{"formula": "BiTe2Br4", "sg": "P-1", "xc": "PBEsol+D3(BJ)", "calculated widest DOS gap near the Fermi level E_F [eV]": 0.999, "calculated gap between the highest occupied and lowest unoccupied levels [eV]": 0.999}
{"formula": "Zn3NaKO4", "sg": "Cm", "case": "neutral missing oxygen atom (next to 3 Zn), supercell of 27 atoms", "xc": "HSE06", "calculated widest DOS gap near the Fermi level E_F [eV]": 2.955, "calculated gap between the highest occupied and lowest unoccupied levels [eV]": 2.955}
{"formula": "pyrite-type GeN2", "sg": "Pa-3", "case": "substitutional phosphorus impurity at the nitrogen site, substitution level 1/16", "xc": "SCAN", "calculated widest DOS gap near the Fermi level E_F [eV]": 1.938, "calculated gap between the highest occupied and lowest unoccupied levels [eV]": 1.938}
{"formula": "Al2SiS", "sg": "I-42d", "xc": "r²SCAN", "calculated widest DOS gap near the Fermi level E_F [eV]": 1.423, "calculated gap between the highest occupied and lowest unoccupied levels [eV]": 1.423}
{"formula": "MgCu2GeTe4", "sg": "I-42m", "case": "Cd substituting for Cu, 1 in 8", "xc": "r²SCAN", "calculated widest DOS gap near the Fermi level E_F [eV]": 0.506, "calculated gap between the highest occupied and lowest unoccupied levels [eV]": 0.000}
{"formula": "LaCaNaF6", "sg": "P3", "xc": "HSE06", "calculated widest DOS gap near the Fermi level E_F [eV]": 9.563, "calculated gap between the highest occupied and lowest unoccupied levels [eV]": 9.563}
{"formula": "HgCd4SSe4", "sg": "Imm2", "case": "neutral missing selenium atom (site 3 of 4), supercell of 30 atoms", "xc": "HSE06", "calculated widest DOS gap near the Fermi level E_F [eV]": 1.575, "calculated gap between the highest occupied and lowest unoccupied levels [eV]": 1.575}
{"formula": "delafossite GaCuO2", "case": "substitutional manganese impurity at the copper site, Mn doping level: 14.3%", "xc": "HSE06", "calculated widest DOS gap near the Fermi level E_F [eV]": 1.038, "calculated gap between the highest occupied and lowest unoccupied levels [eV]": 0.404, "M_tot per cell [μ_B]": 4, "largest local magnetic moment (spin contribution) [μ_B]": 3.723, "measured": "undoped GaCuO2 (R-3m): band gap = 2.55 eV (powder, optical absorption)"}
{"formula": "MnAuCs2Br6", "sg": "I4/mmm", "case": "neutral gold interstitial, supercell of 30 atoms", "xc": "PBE0", "calculated widest DOS gap near the Fermi level E_F [eV]": 1.613, "calculated gap between the highest occupied and lowest unoccupied levels [eV]": 0.000, "M_tot per cell [μ_B]": 13, "largest local magnetic moment (spin contribution) [μ_B]": 4.444}
{"formula": "Cs2SiH6", "sg": "Fm-3m", "xc": "HISS", "calculated widest DOS gap near the Fermi level E_F [eV]": 3.863, "calculated gap between the highest occupied and lowest unoccupied levels [eV]": 3.863}
{"formula": "thortveitite (Sc2Si2O7)", "sg": "C2/m", "case": "Zn substituting for Sc, 1 in 6", "xc": "HSE06", "calculated widest DOS gap near the Fermi level E_F [eV]": 5.886, "calculated gap between the highest occupied and lowest unoccupied levels [eV]": 0.243, "M_tot per cell [μ_B]": 1, "largest local magnetic moment (spin contribution) [μ_B]": 0.268}
{"formula": "MoLa2O6", "sg": "I41/acd", "xc": "HSE06", "calculated widest DOS gap near the Fermi level E_F [eV]": 3.820, "calculated gap between the highest occupied and lowest unoccupied levels [eV]": 3.820, "measured": "optical gap = 3.65 eV (at an unstated temperature, by reflection spectroscopy, on a powder)"}